Calculated properties

With PBE+U, we obtain for orthorhombic GdNi3Si2 (Imma) a volume of 14.2 Å³ per atom.
With PBEsol, we obtain for trigonal MgN2Si (P3m1) a density of 3.075 g/cm³, a mean distance to the nearest neighbour of 1.783 Å, a lattice constant a of 3.084 Å, a lattice constant c of 5.272 Å and a mean distance from the Si site to its first shell of neighbours of 1.640 Å. Experiment gives MgN2Si (Pna21) a density of 3140 kg/m³ (ceramic, 300 K).
With HSE06@PBE, we obtain for rhombohedral AlGaO3 (R32) (-1% biaxial strain in the (0001) plane) a calculated smallest direct gap of 6.126 eV. Measurements on AlGaO3 (alloy, R-3c) find a band gap of 6.45 eV (film, XPS energy-loss onset).
With LDA, we obtain for monoclinic Ge8SSe4Te3 (Pm) a mean electron mass of 0.24 electron masses.
With LDA, we obtain for hexagonal FeS2SbTe2 (P-6m2) a net moment of 0.21 μB per atom.
Calculations on monoclinic AlO4Ta (P2/c) with r2SCAN (remark: doubtful: it includes the strain energy of another functional's geometry) yield an energy relative to the P-4m2 structure of -227.8 meV/atom.
Calculations on Ta (Pm-3n) with revPBE yield a density of states within about 0.2 eV of the Fermi level of 0.924 states/eV per atom and an energy relative to the bcc structure of 19.37 meV/atom.
Calculations on trigonal Hf3S8V (P-3m1) (-2% biaxial strain in the (0001) plane) with LDA+U yield a largest spin moment on one atom of 1.636 μB.
Calculations on tetragonal Mg4SeTe3 (P-4m2) with PBEsol yield an elastic constant C13 of 34.12 GPa, an elastic constant C33 of 46.26 GPa, an elastic constant C44 of 17.26 GPa, a Poisson's ratio (Hill average) of 0.357, a longitudinal speed of sound in a polycrystal of 3.870 km/s and a transverse speed of sound in a polycrystal of 1.822 km/s.
Calculations on trigonal Al2Si2Y (P-3m1) (+1.2% uniaxial strain along [1-100]) with PBE yield a volume of 20.2 Å³ per atom. Measurements on unstrained Al2Si2Y (P-3m1) find a volume of 20.06 Å³/atom (diffraction).
With MACE-MPA-0 (machine-learned potential), we obtain for orthorhombic BaO3Ti (Amm2) (-4.5% biaxial strain in the (010) plane) an energy relative to the unstrained cell of 58.18 meV/atom and a mean in-plane stress, positive in tension of -17.10 GPa.
With LDA, we obtain for rhombohedral Sb2Te3 (R-3m) (-3% biaxial strain in the (0001) plane) a lowest optical phonon at the zone centre (negative if imaginary) of 51.68 cm⁻¹.
With PBEsol, we obtain for trigonal Mo3N6WZr2 (P3m1) a density of states within about 0.4 eV of the Fermi level of 0.374 states/eV per atom.
With LDA, we obtain for rhombohedral PtTe (R-3m) a density of states within about 0.2 eV of the Fermi level of 0.481 states/eV per atom and a mean Fermi velocity of 8.210 10⁵ m/s.
Calculations on trigonal CN2NbZr2 (P3m1) with PBE yield a resistivity times mean free path, ρλ (along c) of 11.03 10⁻¹⁶ Ω m².
With r²SCAN+D3(BJ), we obtain for trigonal MoS3SeW (P3m1) a lattice constant a of 3.201 Å, a lattice constant c of 12.52 Å, a density of 6.800 g/cm³ and a mean distance to the nearest neighbour of 2.425 Å.
Calculations on rhombohedral LiS2Sc (R-3m) (-3% biaxial strain in the (0001) plane) with PBEsol yield a lowest optical phonon at the zone centre (negative if imaginary) of 205.5 cm⁻¹ and a mean electronic relative permittivity of 7.515.
With PBEsol, we obtain for monoclinic Al5GaN3P3 (Cm) (+1% biaxial strain in the (001) plane, other dimensions held) a mean distance to the nearest neighbour of 2.067 Å, a shortest distance from P to its first shell of neighbours of 2.248 Å and a longest distance from P to its first shell of neighbours of 2.456 Å.
With PBEsol, we obtain for monoclinic In2Li2S3Se (C2) a bulk modulus of 38 GPa.
With PET-OMAD-S (machine-learned potential), we obtain for Sr2MgWSe6 (I4/m) (remark: without LO-TO splitting) a top optical phonon of 292 cm⁻¹.
Calculations on monoclinic S3SeW2 (Cm) (at 4 GPa) with PBE0@PBE yield a calculated band gap of 1.72 eV.
Calculations on HfSSe (P-3m1) (P-3m1 order with 38% unlike pairs) with r²SCAN+D3(BJ) yield a density of 6.783 g/cm³, a mean distance to the nearest neighbour of 2.588 Å, a lattice constant a of 3.683 Å and a lattice constant c of 24.14 Å.
Calculations on trigonal As2HgO6 (P-31m) with PBEsol yield a lattice constant a of 4.907 Å, a lattice constant c of 5.009 Å, a density of 7.097 g/cm³ and a mean distance to the nearest neighbour of 1.911 Å. Measurements on it find a = 4.84, c = 4.98 Å (PbSb2O6 type).
Calculations on half-Heusler CuMgSb (+1.5% biaxial strain in the (001) plane, other dimensions held) with PBEsol yield a density of states within about 0.2 eV of the Fermi level of 0.152 states/eV per atom, a mean Fermi velocity of 6.586 10⁵ m/s, an energy relative to the unstrained cell of 4.394 meV/atom and a mean in-plane stress, positive in tension of 2.398 GPa.